Calculations on a 2D sheet of tetragonal tin(II) oxide (thickness 1 layer) with optB88-vdW yield an ionization energy of 5.37 eV. In the lab, SnO (P4/nmm) shows an ionisation energy of 4.65 eV (film, p-type, measured in air, photoelectron spectroscopy in air).
With DFT (PBEsol), we obtain for the (10-10) surface of wurtzite zinc monoxide (P6_3mc, No. 186) (d_slab = 8.4 Å) an ionization energy of 5.86 eV. In the lab, it shows an ionisation energy of 7.82 eV ((10-10) face).
With DFT (PBE), we obtain for the (010) surface of LaY3O6 (Cm) (5.5 Å film) an ionization energy of 3.84 eV.
Calculations on the (001) surface of NbTaSc2O8 (Immm, No. 71) (d_slab = 10.3 Å) with revPBE yield an ionization energy of 6.64 eV.
Calculations on the (100) surface of antiferrodistortive strontium titanium trioxide (d_slab = 11.1 Å) with DFT (PBE) yield an ionization energy of 6.17 eV. Measurements on SrTiO3 (cubic perovskite, Pm-3m) find an ionisation energy of 7.5 eV ((001) face, photoelectron spectroscopy).
Calculations on a 2D sheet of orthorhombic germanium(II) selenide (2 layers thick) with DFT-LDA yield an ionization energy of 4.77 eV. Experimentally, GeSe (orthorhombic (GeS-type, Pnma)) has an ionisation energy of 5.47 eV (photoemission).
Calculations on the (11-20) surface of GaAlPSb (R3m) (6.2 Å film) with DFT-LDA yield an ionization energy of 5.17 eV.
With hybrid DFT (HSE06), we obtain for a 2D sheet of Sb2Se2Te (R3m, No. 160) (3 layers thick) (remark: doubtful) an ionization energy of 5.76 eV.
With DFT (r2SCAN), we obtain for the (010) surface of SnGeN2 (Ima2, No. 46) (d_slab = 7.7 Å) an ionization energy of 4.76 eV.
Calculations on the (110) surface of thortveitite-type In2Ge2O7 (C2/m) (16.0 Å film) with HSE06@PBE yield an ionization energy of 8.78 eV.
With PBEsol+D3, we obtain for a sheet of BiSbTe3 (P2/m) (2 layers) an ionization energy of 4.83 eV.
Calculations on the (11-20) surface of InAlO3 (R3c, No. 161) (d_slab = 5.2 Å) with DFT (PBE) yield an ionization energy of 6.35 eV.
With PW91, we obtain for a (110) film of BaTe (about 10 Å thick, with Ca for the outermost Ba) an ionization energy of 4.65 eV.
With PBE+D3(BJ), we obtain for the (001) surface of CdAs (Pbca, No. 61) (d_slab = 12.2 Å) an ionization energy of 4.48 eV.
Calculations on the (001) surface of SnGeSi (C2/m, No. 12) (slab thickness 10.6 Å, H-passivated) with hybrid DFT (HSE06) yield an ionization energy of 5.05 eV.
With DFT (PBE), we obtain for the (11-20) surface of BaHgO2 (R-3m) (6.3 Å film) an ionization energy of 3.91 eV.
Calculations on the (11-20) surface of CdPbS2 (R-3m, No. 166) (d_slab = 8.0 Å) with PBE+D3 yield an ionization energy of 4.70 eV.
Calculations on the (010) surface of In3P2Sb (Imm2, No. 44) (d_slab = 19.3 Å) with rSCAN yield an ionization energy of 4.83 eV.
Calculations on the (110) surface of thortveitite (scandium pyrosilicate) (C2/m, No. 12) (d_slab = 10.1 Å) with DFT (r2SCAN) yield an ionization energy of 7.54 eV.
With PBEsol+D3(BJ), we obtain for the (110) surface of tetragonal SiS2 (I-42d) (8.0 Å film) an ionization energy of 6.76 eV.
With DFT (PBE), we obtain for the (0001) surface of scandium sesquioxide (P-3m1, No. 164) (d_slab = 5.5 Å) an ionization energy of 7.04 eV.
Calculations on the (110) surface of chalcopyrite CuInSe2 (I-42d) (8.2 Å film) with DFT (r2SCAN) yield an ionization energy of 5.16 eV. Measurements on CuInSe2 (I-42d) find an ionisation energy of 5.65 eV (single crystal, (011) face, photoelectron spectroscopy).
With DFT (r2SCAN), we obtain for the (11-20) surface of hexagonal LiO (P63/mmc) (7.9 Å film) an ionization energy of 4.84 eV.
With DFT (PBEsol), we obtain for the (110) surface of HgTe (F-43m) (11.5 Å film) an ionization energy of 4.84 eV. In experiments on HgTe (F-43m), the ionisation energy is 5.5 eV (photoelectric threshold).
With DFT (PBEsol), we obtain for the (100) surface of lautite (CuAsS) (Pnma) (11.3 Å film) an ionization energy of 4.36 eV.
With DFT (PBEsol), we obtain for the (100) surface of barium tritelluride (P-42_1m, No. 113) (d_slab = 4.0 Å) an ionization energy of 4.35 eV.
Calculations on the (001) surface of silver(I) perrhenate scheelite (d_slab = 14.5 Å) with HSEsol yield an ionization energy of 8.67 eV.
With DFT (PBE), we obtain for a 2D sheet of Bi3SbTe6 an ionization energy of 5.31 eV.
With DFT (PBEsol), we obtain for the (010) surface of Cd4SSe3 (Cm) (6.4 Å film) an ionization energy of 5.89 eV.
Calculations on the (100) surface of SiGe (Pmma, No. 51) (slab thickness 9.8 Å, H-passivated) with DFT (PBE) yield an ionization energy of 4.54 eV.
Calculations on the (11-20) surface of CaKCO3F (P-6m2, No. 187) (d_slab = 12.9 Å) with vdW-DF-cx yield an ionization energy of 5.69 eV.
With DFT (r2SCAN), we obtain for the (11-20) surface of 2H-carborundum (slab thickness 9.2 Å, H-passivated) an ionization energy of 5.26 eV.